- MgBeSe2 (I-42d), As substituting for Se, 1 in 16: HSE06 hybrid DFT theoretical widest DOS gap near the Fermi level E_F 1.924 eV, theoretical energy separation between the highest filled and lowest empty states 1.083 eV, total spin moment m_s of the cell 1 Bohr magnetons, largest local magnetic moment (spin contribution) 0.337 Bohr magnetons
- trigonal Mg3CuAl3Ge2 (P31m), Bi-on-Ge substitution (Bi_Ge), 1 in 6: r2SCAN meta-GGA cell parameter a 6.772 Å, cell parameter along the c axis 4.052 Å, average distance from the impurity site to the 9 nearest atoms 2.954 Å, relative change in mean atomic volume 3.799 %
- monoclinic ScZrFeSiGe (Cm): r2SCAN meta-GGA average volume per atom 16.4 Å³/atom
- AuI (Cmme): r2SCAN+rVV10 theoretical widest DOS gap near the Fermi level E_F 1.394 eV, theoretical energy separation between the highest filled and lowest empty states 1.394 eV
- rhombohedral BiFeO3 (R3c): HSE06 hybrid DFT theoretical widest DOS gap near the Fermi level E_F 3.518 eV, theoretical energy separation between the highest filled and lowest empty states 3.518 eV, largest local magnetic moment (spin contribution) 4.065 Bohr magnetons [measured: ordered moment 3.9 μB (for Fe, give or take 0.2, including the spin that spreads onto neighbouring oxygen, at 5 K, by inelastic neutron scattering, on a single crystal)]
- monoclinic TaNb4Si3 (C2/c), neutral Nb vacancy (V_Nb), 32-atom cell, from the pure elements: r2SCAN meta-GGA formation energy 3.38 eV
- CaNbIr2Al (I-4m2): HSE06 hybrid DFT theoretical energy gap 0.00 eV
- SnTeS4, neutral Sn vacancy (V_Sn) in a sheet, 36-atom cell: r2SCAN meta-GGA valence band maximum below the vacuum level 6.33 eV
- Zn5S2SeTe2 (I-4m2): HSE06 hybrid DFT theoretical widest DOS gap near the Fermi level E_F 1.934 eV, theoretical energy separation between the highest filled and lowest empty states 1.934 eV
- tetragonal TaNi2Zn (P4/mmm): DFT (PBEsol) theoretical energy gap 0.00 eV
- Sc4Pt2NiZn (R-3m), Ta substituting for Sc (14-fold site), 1 in 16: r2SCAN meta-GGA cell parameter a 4.617 Å, cell parameter along the c axis 22.56 Å, average distance from the impurity site to the 14 nearest atoms 2.918 Å, relative change in mean atomic volume 0.039 %
- tetragonal tungsten digermanide (I4/mmm), Ag-on-W substitution (Ag_W), 1 in 9: r2SCAN+rVV10 substitution energy E_sub 2.25 eV
- (001) rock-salt plutonium monoantimonide surface, 6.1 Å film: optB86b-vdW electronic density of states near the Fermi level (within about 0.2 eV) 4.452 states/eV per atom, spin polarization near the Fermi level 97.02 %, largest local magnetic moment (spin contribution) 5.102 Bohr magnetons
- (010) orthorhombic CsTlCu2Cl4 surface (I222), 7.9 Å film: vdW-DF2 (remark: doubtful: it includes the strain energy of another functional's geometry) surface formation energy 0.17 J/m^2
- tetragonal Mg5Sc4 (I4/mmm): WC+SOC electronic density of states near the Fermi level (within about 0.4 eV) 1.023 states/eV per atom
- Ba2ZrTiO6 (P4mm), Ta substituting for Zr, 1 in 4: DD-PBE0 (remark: doubtful: the k-mesh, or the interpolation on it, may be too coarse) theoretical widest DOS gap near the Fermi level E_F 3.820 eV [measured: undoped Ba2ZrTiO6 (alloy, Pm-3m): band gap 3.3 eV (diffuse reflectance)]